PbZnS2 (R-3m) by SevenNet-l3i5 (machine-learned potential) (remark: without LO-TO splitting) → maximum zone-center phonon frequency (no LO-TO splitting) 251 1/cm
ZnInAlO4 (R3m) by r2SCAN → ΔHf -2.29 eV/atom
Ba4Cu2O3Se3 (Cm) by PBE → d_avg (Se site to first-shell neighbours) 2.463 Å
Cd3HgTe2Se2 (Pm) by PET-OMAD-S (machine-learned potential) → V/N 31.2 A^3/atom
MgCdSn2O6 (R3), at 5 GPa by PBEsol → effective mass of electrons 0.23 m₀
B2 AgMg (Pm-3m), in the unit cell of AgCd by WC → near-Fermi-level density of states (DOS, window half-width ≈ 0.2 eV) 0.290 states/eV per atom, mean Fermi speed 12.83 10⁵ m/s
ordered In0.25Ga0.75Se (P3m1) by HSE06@PBE → computed smallest valence-to-conduction band gap at the same k-point 1.307 eV
CsBaSb4 (Pm) by PET-OMat-S (machine-learned potential) → incompressibility 18 GPa
rhombohedral NaNbO3 (R3c) by r2SCAN → ΔHf -2.74 eV/atom [observed: NaNbO3 (orthorhombic, Pbcm): formation enthalpy = -1287 kJ/mol (298 K)]
BaHfH6 (R-3m), pressurized to 1.5 GPa by PBE → volume change -1.786 %
ordered W0.75Mo0.25S2 (P-6m2), -3% isotropic strain within the (0001) plane by LDA → V/N 16.1 A^3/atom
NiMn6SnO12 (Cm) by PBE+U → highest spin moment of any atom 4.000 Bohr magnetons
RhGe (Pnma), +2.4% strain along the [100] axis, no transverse cell relaxation by PET-OMAD-S (machine-learned potential) → strain energy 7.802 meV/atom, uniaxial stress σ (positive in tension) 6.816 GPa
Mg2CdZnO4 (P4/mmm), -1% isotropic strain within the (110) plane by PBEsol (remark: doubtful: the gap is so narrow that the bands may be crossed or inverted) → computed band-gap energy 0.14 eV
ordered HfS1.5Se0.5 (P3m1) by PBE+D3(BJ) → ΔHf -1.60 eV/atom
NbO2 (I4_1/amd), uniaxially strained by -1.5% along [001] by PBEsol → V/N 11.5 A^3/atom [observed: unstrained NbO2 (I41/a): volume = 11.72 Å³/atom (diffraction)]